crystal; space group; functional; remark; result; expt.
ordered In0.75Al0.25N; C2/m, monoclinic; PET-OMAD-S (machine-learned potential); -; volume 12 Å³ per atom; -
ordered NiGe0.25Si0.75; P2_1, monoclinic; optB88-vdW; -; volume 13 Å³ per atom; -
tetragonal strontium titanate; -; MACE-MPA-0+D3(BJ) (machine-learned potential); -; volume 12 Å³ per atom; volume = 11.84 Å³/atom (diffraction)
ordered SnSSe0.5Te0.5; P3m1, trigonal; PET-OMat-S (machine-learned potential); doubtful: it includes the strain energy of another functional's geometry; energy of formation -0.2 eV per atom; -